DFT results

| Formula | Space group | System | experiment | Method | Remark | Result |
|---|---|---|---|---|---|---|
| Al2InGa3Sb6 | P31m, no. 157 | -1.2% biaxial strain parallel to (0001) | - | MACE-MPA-0 (machine-learned potential) | - | average volume per atom 30.2 Å³/atom |
| PtNiGeSi | Pm, no. 6 | - | - | SevenNet-0 (machine-learned potential) | - | lowest optical phonon frequency at Γ (imaginary shown as negative) 50.07 cm^-1 |
| ordered GeS0.25Se0.75 | Pm, no. 6 | +1% biaxial strain parallel to (001) | - | GLLB-SC | - | hole effective mass mh* harmonically averaged over directions 0.534 m_e |
| Hf3ZrSe8 | C2/m | +2% biaxial strain in the (100) plane | - | r²SCAN+D3(BJ) | - | unit-cell parameter a 12.27 Å; lattice constant b 7.661 Å; c lattice constant 6.630 Å; ρ_calc 6.707 g cm⁻³; mean nearest-neighbour (NN) spacing 2.680 Å; minimum first-shell coordination distance d_min of Hf 2.677 Å |
| double perovskite LiLa2RuO6 | - | -1.5% [010] uniaxial strain | unstrained LiLa2RuO6 (P21/c): ordered moment = 2.2 μB (powder, for Ru, neutron diffraction) | DFT-PBE | not the ground state | largest on-site spin moment 1.477 Bohr magnetons; strain energy 0.684 meV atom⁻¹; stress along the uniaxial loading direction (positive for tension) -1.127 GPa |
| Bi2OSCl2 | P-4m2, no. 115 | - | - | DFT-PBEsol | - | formation energy per atom -0.81 eV atom⁻¹ |
| γ′-TiCo3 | - | -3% (110) biaxial strain, out-of-plane dimension fixed | - | PET-OMat-S (machine-learned potential) | - | strain energy 31.17 meV atom⁻¹; mean in-plane stress σ∥ (positive = tensile) -16.14 GPa |
| ordered In0.5Ga0.5P0.5As0.5 | Pm, no. 6 | +1.5% biaxial strain parallel to (100) | - | DFT-PBEsol | - | unit-cell parameter a 7.038 Å; lattice constant b 4.127 Å; c lattice constant 7.189 Å; ρ_calc 4.926 g cm⁻³; mean nearest-neighbour (NN) spacing 2.460 Å; minimum first-shell coordination distance d_min of In 2.547 Å |